PBE+D3(BJ) gives VSn3S8 (P2/m) (-2.4% uniaxial strain along [010], other dimensions held) a DOS within ~0.4 eV of EF of 0.306 states/eV per atom, a spin polarisation near the Fermi level of 45.72 %, a maximum spin magnetic moment on a single atom of 0.716 μB, an E_strain of 5.246 meV atom⁻¹ and an axial stress under uniaxial loading (tensile positive) of -3.344 GPa. revPBE predicts that delta-TaN (Fm-3m) has a mean atomic volume of 10.9 Å^3/atom. When TaN (P6/mmm) is measured, the volume is 11.28 Å³/atom (diffraction). PBE predicts that antiferrodistortive TiSrO3 ((001) biaxial strain, ε = -3%) has a lattice strain Δd/d0 of the (001) planes of 2.409 %. HSEsol predicts that tetragonal TaScO4 (P-4m2) (9 GPa) has a calculated energy gap of 3.99 eV. PBEsol gives monoclinic In4Ag3Sb (Pm) ([100]–[010] shear strain: +2.25%) a DOS within ~0.2 eV of EF of 0.367 states/eV per atom, an E_strain of 0.496 meV atom⁻¹ and a τ of 0.321 GPa. PBEsol predicts that monoclinic Al6N5P (Cm) (remark: doubtful) has an orientationally averaged effective hole mass (harmonic average) of 0.374 m₀. SevenNet-0 (machine-learned potential) predicts that zinc-blende CdTe (F-43m) ((001) biaxial strain, ε = -2%) has a mean atomic volume of 36.0 Å^3/atom. Measurements on unstrained CdTe (F-43m) find a volume of 34.01 Å³/atom (diffraction). PBE gives tetragonal ZrO2 a mean atomic volume of 11.6 Å^3/atom. Experiment gives it a volume of 11.16 Å³/atom (diffraction). MACE-MPA-0 (machine-learned potential) predicts that tetragonal VTaK2O6 (P4/mmm) (at the lattice parameters of K2TaNbO6) has a minimum optical phonon frequency ω_min at the Γ point (imaginary modes negative) of -487.8 cm^-1. PBE+D3(BJ) gives monoclinic ZrHfCl4F4 (P2) (remark: doubtful) an electron band mass of 7.89 m₀. PBEsol gives tetragonal Ni2LaGe2 (I4/mmm) a mass density of 7.901 g/cc, a ⟨dNN⟩ of 2.532 Å, a unit-cell edge length a of 4.155 Å, a length of lattice vector c of 9.776 Å and a mean Ni-site bond distance (CN = 4) of 2.363 Å. Experimentally, it has a = 4.186, c = 9.904 Å (ThCr2Si2-type body-centred tetragonal, 300 K, powder XRD). HSE06+D3(BJ) gives hexagonal AlInO3 (P63/mmc) a calculated energy gap of 3.79 eV. MACE-MPA-0 (machine-learned potential) predicts that CuPt-ordered GaInSb2 (R3m) (8 GPa) (remark: without LO-TO splitting) has a maximum zone-center phonon frequency (no LO-TO splitting) of 230 cm^-1. PBEsol predicts that trigonal AlInSb2 (P3m1) has a mean atomic volume of 31.6 Å^3/atom. HSE06@PBE predicts that orthorhombic Al2YN3 (Cmc21) (uniaxial strain ε = +2% along [010]) has a calculated direct band gap of 3.713 eV. HSEsol predicts that tetragonal TiHf3S8 (P-4m2) has a calculated direct band gap of 1.172 eV. PBEsol predicts that Ba2H3NO6 (P-62m) (+2% uniaxial strain along [0001]) has an avg. transverse strain εT of -0.467 %. optB88-vdW predicts that rhombohedral NbTaLi2O6 (R3) (uniaxial strain ε = -2% along [0001]) (remark: doubtful) has an electron band mass of 1.43 m₀. PET-MAD-S 1.6 (machine-learned potential) predicts that monoclinic NbTaGe4 (P2) has a mean atomic volume of 16.0 Å^3/atom. r2SCAN+rVV10 predicts that rhombohedral NiPSe3 (R3) ((0001) biaxial strain, ε = +1.5%) has a net magnetization of 0.00 μB/atom. LDA predicts that orthorhombic AlLiTe2 (Amm2) has a mean atomic volume of 25.0 Å^3/atom. PBEsol predicts that Ti3PtSi4 (Pm) (+2% uniaxial strain along [001], other dimensions held) has a ⟨dNN⟩ of 2.470 Å, a shortest Ti nearest-neighbour distance of 2.500 Å and a d_max from Ti to its first coordination shell of 2.784 Å. WC gives Cr2O3 (R-3c) (+2% biaxial strain in the (10-10) plane, other dimensions held) a net magnetization of 0.00 μB/atom. PBE predicts that AgCuAl2S4 (I-4) (remark: doubtful) has a length of lattice vector c of 10.59 Å.